DFT results

Compound  Space group  System  Theory  Remark  Result  observed
ilmenite-type magnesium metagermanate  -  -  SevenNet-l3i5+D3(BJ) (machine-learned potential)  -  formation energy -2.23 eV/atom  MgGeO3 (phase not stated): formation enthalpy = -1208.3 kJ/mol, or -2.5046 eV/atom (298 K)
CrFeZnAl  #99  -  PBE+rVV10L  -  density of states at the Fermi level 0.598 states/eV per atom; mean Fermi velocity 2.382 10⁵ m/s; spin polarisation near the Fermi level -47.11 %; largest spin moment on one atom 2.772 μB  -
Ag₃Cu₃Sn₂  #25  (100) in-plane biaxial strain of +1.5%, no out-of-plane cell relaxation  DFT-PBEsol  -  density of states within about 0.2 eV of the Fermi level 0.281 states/eV per atom; mean in-plane stress, positive in tension 3.232 GPa  -
AuCuPdSn  #156  -  PET-OMat-S (machine-learned potential)  -  lowest optical phonon at the zone centre (negative if imaginary) 85.06 cm⁻¹  -
ordered CdS₀.₈Te₀.₂  #160  uniaxial strain ∥ [0001]: +1.5%, transverse dimensions constant  DFT-PBEsol  -  energy relative to the unstrained cell 1.300 meV/atom; uniaxial stress, positive in tension 1.310 GPa  -
NbW3S8  -  sheet, -1.2% uniaxial strain along a shortest lattice vector  DFT-PBE  -  work function 5.72 eV  -
KYS₂  #166  -  HSE06@PBE  -  calculated band gap 3.35 eV  KYS2 (R-3m): band gap = 4.01 eV (doped, band edge in photoluminescence excitation)
nickel  -  -  PET-OMat-S (machine-learned potential)  -  longitudinal speed of sound in a polycrystal 6.045 km/s; transverse speed of sound in a polycrystal 3.207 km/s; elastic Debye temperature 483.2 K  longitudinal speed of sound = 5.63 km/s (293 K, isotropic solid), transverse speed of sound = 2.96 km/s (polycrystal, 293 K), Debye temperature = 441 K
cubic zirconium(IV) oxide  #225  -  DFT-PBEsol  -  hole mass (harmonic mean over directions) 0.699 m_e  -
HgZnS2  P3m1  -2% uniaxial strain along [11-20]  DFT-PBEsol  doubtful: the gap is so narrow that the bands may be crossed or inverted  calculated smallest direct gap 0.086 eV  -
Zr2Ti2Si3Ge  Pm  +2.25% shear strain between [100] and [001]  optB88-vdW  -  density of states within about 0.2 eV of the Fermi level 0.287 states/eV per atom  -
MgSiSb₂  #156  -  r2SCAN+D3(BJ)  -  density of states within about 0.2 eV of the Fermi level 0.328 states/eV per atom; mean Fermi velocity 3.376 10⁵ m/s  -
MgSnGe₂Sb₄  #8  +1.5% [010] uniaxial strain  DFT (LDA)  doubtful  energy relative to the unstrained cell 1.915 meV/atom  -
AgNaCl2  R-3m  -  PET-OMat-S (machine-learned potential)  without LO-TO splitting  highest zone-center phonon frequency 181 cm-1  -
Pb₃ZrTi₂O₉  #65  P = 6 GPa  DFT (r2SCAN)  -  mean electron effective mass 0.73 m_e  -
Nb₂S₅  #65  -  RPBE  -  density of states within about 0.2 eV of the Fermi level 0.574 states/eV per atom  -
Si5GeN8  Pm  -  DFT (LDA)  -  hole mass (harmonic mean over directions) 1.028 m_e  -
tungsten(IV) sulfide  -  free-standing 2D crystal, in-plane ε_xx = ε_yy = +0.75%  revPBE  -  lowest optical phonon at the zone centre (negative if imaginary) 279.2 cm⁻¹  -
nickeline (NiAs)  P63/mmc  -2.4% biaxial strain in the (0001) plane, other dimensions held  DFT-PBEsol  -  density of states within about 0.2 eV of the Fermi level 0.530 states/eV per atom  -
AgHgBiS₃  #9  -  AM05  -  mean electron effective mass 0.53 m_e  -
arsenious sulfide  -  free-standing 2D crystal  RPBE+D3  -  calculated band gap 1.01 eV  -
AuCuHgI₄  #16  at the lattice parameters of AgCuHgI₄  HSEsol  -  calculated smallest direct gap 1.305 eV  -
KCdI₃  #221  P = 2 GPa  CHGNet 0.3.0 (machine-learned potential)  -  volume 39.8 Å³/atom  -
wurtzite gallium monoarsenide  -  +2.4% [112̄0] uniaxial strain  DFT-PBEsol  -  calculated smallest direct gap 0.275 eV  unstrained GaAs (zincblende, F-43m): band gap = 1.42 eV (297 K, earlier measurement quoted from literature)